## antiperovskite Sc3InN (Pm-3m), -0.5% biaxial strain in the (001) plane
PBEsol results
volume per atom: 17.1 Å³ per atom
measured: unstrained Sc3InN (Pm-3m): volume = 17.60 Å³/atom (diffraction)

## Tl2AgInCl6 (P-3m1, no. 164)
MACE-MPA-0 (machine-learned potential) results
volume per atom: 31.3 Å³ per atom